DFT results

Task: estimate the r²SCAN result for the V2Au3 (110) surface (space group #129) (slab thickness = 7.0 Å) (remark: not the ground state; doubtful: the cells may be in different spin or electronic states, so their differences needn't come from the stated change).
Answer: net magnetization 0.73 μB per atom

As measured, LuS (Fm-3m) has a volume of 18.85 Å³/atom (diffraction).
Task: estimate the r²SCAN result for B1 LuS.
Answer: average volume per atom 19.3 A^3/atom

Task: estimate the r²SCAN result for an As atom occupying a Zn lattice site (As_Zn) in ilmenite ZnSnO3 (sublattice concentration 1/8).
Answer: lattice parameter a 5.332 Å, lattice constant c 14.32 Å, average distance from the dopant site to its 6 nearest neighbors 2.229 Å and volume change per atom 3.145 %

Task: estimate the r²SCAN result for Si substituting for As in BaTaRuAs2 (space group I-4m2) (1 in 10).
Answer: lattice parameter a 3.979 Å, lattice constant c 14.13 Å, average distance from the dopant site to its 4 nearest neighbors 2.497 Å and volume change per atom -0.067 %

Q: What does GGA-PBEsol give for a Cd atom occupying a Ti lattice site (Cd_Ti) in Ti2Ag (space group #139) (sublattice concentration 1/18)?
A: The substitutional energy is 0.44 eV.

Q: What does r²SCAN give for Ca4MgAg (space group #123)?
A: The lattice parameter a is 3.791 Å and the lattice constant c is 13.76 Å.

Q: What does Stillinger-Weber (force field) give for Hg6SeSTe4 (space group #8)?
A: The speed of sound (shear waves, polycrystal) is 1.400 km s⁻¹ and the Debye temperature from elastic constants is 149.0 K.

Task: estimate the MACE-MPA-0 (machine-learned potential) result for CuSn4 (space group #68).
Answer: Voigt–Reuss–Hill shear modulus 9.48 GPa, Hill-averaged Young's modulus 26.71 GPa, highest phonon frequency at q = 0 for the cell used in the calculation 136.0 cm-1, VRH Poisson's ratio 0.409, longitudinal wave speed c_L in a polycrystal 2.915 km s⁻¹ and speed of sound (shear waves, polycrystal) 1.143 km s⁻¹

Task: estimate the GGA-PBEsol result for Ru substituting for Nb in Mg2ScNbO6 (space group R3) (1 in 4).
Answer: substitutional energy 6.73 eV

Q: What does PET-OMAD-S+D3(BJ) (machine-learned potential) give for MgHgPbSiP4 (space group #82)?
A: The average volume per atom is 22.7 A^3/atom.

Task: estimate the r²SCAN+rVV10 result for the Cs2NiBr5 (100) surface (space group #107) (slab thickness = 18.8 Å).
Answer: maximum site-projected spin moment 0.927 μB

Task: estimate the optPBE-vdW result for the YPdGe2 (010) surface (space group #11) (slab thickness = 8.5 Å).
Answer: work function Φ 4.15 eV

Task: estimate the HSE result for the Fe5Si (010) surface (space group #65) (slab thickness = 5.9 Å) (remark: doubtful: it includes the strain energy of another functional's geometry).
Answer: specific surface energy 2.59 J m-2

Task: estimate the r²SCAN result for a neutral As interstitial in In2NAs (space group P1) (24-atom cell).
Answer: calculated HOMO-LUMO energy gap ΔE_HL 0.000 eV

Q: What does r²SCAN give for a Li atom occupying a Co lattice site (Li_Co) in Mn2CoAl (space group #216) (sublattice concentration 1/8) (remark: doubtful)?
A: The substitutional energy is 1.07 eV.

Q: What does PBEsol+SOC give for the NiAs-type IrSn (110) surface (slab thickness = 10.4 Å) (remark: doubtful: it includes the strain energy of another functional's geometry)?
A: The specific surface energy is 1.35 J m-2.

Task: estimate the HSE result for a neutral missing Ca atom (v_Ca) (17-fold site) in Ca3Mg3In8 (space group #12) (28-atom supercell, referenced to the pure elements) (remark: doubtful: it includes the strain energy of another functional's geometry).
Answer: E_form 1.88 eV

Q: What does HSE give for the Rh2Ga5 (001) surface (space group #15) (slab thickness = 7.1 Å)?
A: The work function Φ is 4.33 eV.

Q: What does HISS give for the LiBeN (001) surface (space group #14) (slab thickness = 7.1 Å) (remark: doubtful: it includes the strain energy of another functional's geometry)?
A: The specific surface energy is 2.75 J m-2.

Task: estimate the HSE06+D3 result for Sn3S3Se2Te (space group #8).
Answer: lattice parameter a 19.60 Å, b 3.786 Å, lattice constant c 6.324 Å, D_calc 5.222 g/cm³, mean distance to the closest neighbouring atom 2.640 Å and ∠(a, c) of the conventional cell 90.22 deg

Q: What does r²SCAN give for La2Cu3Ga4Ge (space group #115)?
A: The density of states N(E) averaged over approximately E_F ± 0.4 eV is 0.377 states/eV per atom.

Q: What does r²SCAN give for a neutral missing As atom (v_As) in Ti2NAs (space group #160) (supercell of 28 atoms)?
A: The density of states N(E) averaged over approximately E_F ± 0.4 eV is 0.418 states/eV per atom.

Q: What does r²SCAN+D3(BJ) give for a free-standing 2D crystal of HfZrS2Se2 (space group #12) (1 ML)?
A: The electron band mass is 0.51 mₑ.

Task: estimate the HSE result for Sn6SiO8 (space group #216).
Answer: calculated largest energy gap near the Fermi level 2.249 eV and calculated HOMO-LUMO energy gap ΔE_HL 2.249 eV